According to PET-OMAD-S (machine-learned potential), La2Cu2PbSn (P-6m2) (remark: without LO-TO splitting) has an ω_max(Γ) of 167 cm⁻¹. According to HSE06+BSE, SO2 (P4_2/mbc) has a binding energy of the first direct exciton of 1.966 eV, an optical gap (lowest bright exciton) of 4.354 eV and a RI at 589 nm (incl. excitons) of 1.893. Experimentally, SO2 (Aea2) has a refractive index of 1.48 (film, at 670 nm, 85 K, two-angle laser interferometry). According to HSE06, Fe6PtPd (C2/m) (P4/mmm order) has a computed E_gap of 0.00 eV. According to PET-OMat-S (machine-learned potential), Cr2MoVN4 (P-6m2) (P-6m2-ordered, unlike-pair fraction 9%) has a Voigt–Reuss–Hill shear modulus of 216.8 GPa, an E_Hill of 530.3 GPa, an elastic tensor component C11 of 554.1 GPa, an elastic tensor component C12 of 157.4 GPa, an elastic tensor component C13 of 174.2 GPa and an elastic tensor component C33 of 791.4 GPa. At the HSE06+D3(BJ) level, C2H4N2S2 (P2_1/c) (pressurized to 4 GPa) shows an electron effective mass m* of 1.66 m0. At the PBEsol+DMFT level, Ti6ZnBi2 (P-62m) shows a computed E_gap of 0.00 eV. At the SCAN0 level, SrCuCrS3 (Cmcm) (spins parallel) shows a largest atomic spin magnetic moment of 3.073 μ_B. According to PET-OMAD-S (machine-learned potential), Ga7AsSb6 (I-4m2) has an incompressibility of 50 GPa.